Calculations on MoP$_{2}$ (C2/m) with DFT (LDA) yield an average DOS within approximately ±0.2 eV of the Fermi level of 0.222 states/eV per atom.
Calculations on Li$_{2}$SrTaNbO$_{7}$ (I4mm) (uniaxial strain ε = -3% along [001]) with DFT-PBEsol yield a strain energy per atom of 2.970 meV per atom and a uniaxial stress (+ tensile, − compressive) of -2.348 GPa.
With PET-MAD-S 1.6 (machine-learned potential), we obtain for monoclinic Cu$_{2}$SnS$_{3}$ (under biaxial strain of -1% in the (001) plane) a strain energy per atom of 1.743 meV per atom and a ⟨σ$_{∥}$⟩ (tension positive) of -1.385 GPa.
Calculations on rutile GeO$_{2}$ (P4$_{2}$/mnm) (under biaxial strain of -2% in the (001) plane) with DFT-PBE yield a (001) out-of-plane strain of 1.325 %.
With DFT-PBE, we obtain for In$_{5}$S$_{5}$Cl (P2$_{1}$/m) a unit-cell parameter a of 9.074 angstrom, a unit-cell edge length b of 3.984 angstrom, a lattice parameter c of 15.36 angstrom, a crystallographic density D$_{x}$ of 4.614 g cm⁻³, an average nearest-neighbor distance ⟨d$_{NN}$⟩ of 2.659 angstrom and an angle between the a and c axes of the conventional cell of 94.07 °. In experiments on it, a = 8.927, b = 3.906, c = 14.951 Å (X-ray diffraction, on the paper's own axes).
Calculations on Pb$_{3}$SSe$_{2}$ (P$\bar{3}$m1) with DFT-PBEsol yield a compression modulus of 56 GPa.
Calculations on TaCo2Ag (P4/mmm) with PET-OMat-S (machine-learned potential) yield a formation energy from the elements of 0.1 eV/atom.
With DFT-PBE, we obtain for LiSr2InSb2 (Pmn21) (+2.25% shear strain between [010] and [001]) an average DOS within approximately ±0.4 eV of the Fermi level of 0.306 states/eV per atom, a strain energy per atom of 0.677 meV per atom and a τ$_{shear}$ of 0.310 GPa.
With SevenNet-0 (machine-learned potential), we obtain for LuTaS4 (P-4m2) a Hill shear modulus of 26.79 GPa, an E$_{VRH}$ of 74.40 GPa, an elastic stiffness coefficient c$_{11}$ of 156.9 GPa, an elastic stiffness coefficient c$_{12}$ of 110.5 GPa, an elastic stiffness coefficient c$_{13}$ of 72.54 GPa and an elastic stiffness coefficient c$_{33}$ of 176.5 GPa.
With MACE-MPA-0 (machine-learned potential), we obtain for TiWRuAl2 (I4mm) an elastic stiffness coefficient c$_{44}$ of 102.1 GPa, a polycrystalline Poisson's ratio ν (Hill average) of 0.304, a speed of sound (longitudinal, polycrystalline) of 6.097 km/s, a transverse sound velocity v$_{t}$ of the polycrystalline aggregate of 3.235 km/s and a Debye temperature from elastic constants of 436.8 K.
Calculations on wurtzite HgTe (cell parameters taken from CdTe) with MACE-MPA-0 (machine-learned potential) yield a Hill shear modulus of 12.94 GPa, an E$_{VRH}$ of 34.62 GPa, an elastic stiffness coefficient c$_{11}$ of 56.40 GPa, an elastic stiffness coefficient c$_{12}$ of 31.23 GPa, an elastic stiffness coefficient c$_{13}$ of 22.52 GPa and an elastic stiffness coefficient c$_{33}$ of 55.99 GPa. Experimentally, unstrained HgTe (F-43m) has a shear modulus of 14.7 GPa and a Young's modulus of 39.4 GPa (290 K, Hill average from single-crystal stiffnesses).
Calculations on Cu$_{2}$MgHfS$_{4}$ (P$\bar{3}$m1) with DFT-PBE yield a crystallographic density D$_{x}$ of 4.502 g cm⁻³, an average nearest-neighbor distance ⟨d$_{NN}$⟩ of 2.235 angstrom, a unit-cell parameter a of 3.701 angstrom, a lattice parameter c of 14.24 angstrom and a mean distance between the hafnium site and the 6 closest atoms of 2.585 angstrom.
With DFT-r2SCAN, we obtain for BN (P$\bar{6}$m2) (ε$_{biax}$ = +4.5% in the (0001) plane, all other strains zero) (remark: doubtful) an orientationally averaged effective hole mass (harmonic average) of 1.018 m₀.
With DFT-PBEsol, we obtain for a sheet of Hf2SSe3 an electron affinity χ of 5.1 eV.
Calculations on MnFe$_{4}$Co$_{3}$ (Pm) with DFT-PBEsol yield an average DOS within approximately ±0.2 eV of the Fermi level of 0.928 states/eV per atom, a spin polarisation near the Fermi level of 0.74 % and a largest atomic spin magnetic moment of 2.545 μB.
With Tersoff (force field), we obtain for Si (C2/m) (uniaxial strain ε = +1.2% along [100]) (remark: without LO-TO splitting) a highest optical phonon frequency at Γ of 612 cm^-1. Experiment gives unstrained Si (diamond, Fd-3m) a highest zone-centre phonon of 519.5 cm⁻¹ (Raman).
With rVV10, we obtain for B$_{2}$NP (P$\bar{3}$m1) a compression modulus of 86 GPa.
With DFT-PBE, we obtain for L10 PtZn (under biaxial strain of -3.6% in the (001) plane) a (001) out-of-plane strain of 4.948 %.
With DFT-PBEsol, we obtain for Tl$_{2}$BiSbTe$_{4}$ (C2/m) (remark: doubtful: it includes the strain energy of another functional's geometry) a formation energy from the elements of -0.2 eV/atom.
With PET-OMat-S (machine-learned potential), we obtain for Ta2VC3 (I4/mmm) a formation energy from the elements of -0.6 eV/atom.
With LAK, we obtain for ScBN$_{2}$ (P3m1) (cell parameters taken from InBN$_{2}$) (remark: doubtful) a CBM effective mass of 0.95 m₀.
With TPSS, we obtain for Sr (Im-3m) an average DOS within approximately ±0.2 eV of the Fermi level of 1.332 states/eV per atom and a direction-averaged resistivity scaling figure of merit (ρ$_{0λ}$) of 31.23 10⁻¹⁶ Ω m².
With DFT-PBE, we obtain for Mn$_{2}$Fe$_{2}$PtNi$_{5}$ (P4mm) (uniaxial strain ε = +0.5% along [001]) a total magnetic moment per atom of 1.6 μB per atom.
Calculations on alpha-SnO (P4/nmm) (under biaxial strain of -2.25% in the (001) plane) with PBE+D3(BJ) yield a (001) out-of-plane strain of 1.327 %.
With MACE-MPA-0 (machine-learned potential), we obtain for Te2SiO6 (P21/c) a cell volume per atom of 15 Å³/atom.
With PET-OMat-S (machine-learned potential), we obtain for Mo2PtAg (Pmm2) a cell volume per atom of 16 Å³/atom.
Calculations on MgZnSe$_{2}$ (R3m) (uniaxial strain ε = -1.5% along [0001]) with DFT-PBEsol yield a computed energy gap of 1.5 eV.
With PBE+D3(BJ), we obtain for Mo4S3Se4Te (Cm) (+0.8% uniaxial strain along [010]) an orientationally averaged effective hole mass (harmonic average) of 0.957 m₀, a strain energy per atom of 0.627 meV per atom and a uniaxial stress (+ tensile, − compressive) of 1.408 GPa.
With MACE-MPA-0 (machine-learned potential), we obtain for PtTe (P4$_{2}$/mmc) a min. optical phonon freq. at Γ (imag. as negative) of 76.36 cm^-1.
Calculations on Ti4HgPbC2 (P-6m2) (+1% biaxial strain in the (11-20) plane, other dimensions held) with r²SCAN+rVV10 yield an average DOS within approximately ±0.2 eV of the Fermi level of 0.360 states/eV per atom.
Calculations on TiWRh$_{3}$Co$_{3}$ (P$\bar{4}$m2) with SevenNet-0 (machine-learned potential) yield a compression modulus of 208 GPa.
With DFT (LDA), we obtain for In$_{4}$TeSe$_{2}$S (Fmm2) (under biaxial strain of -1.5% in the (001) plane) a cell volume per atom of 26 Å³/atom.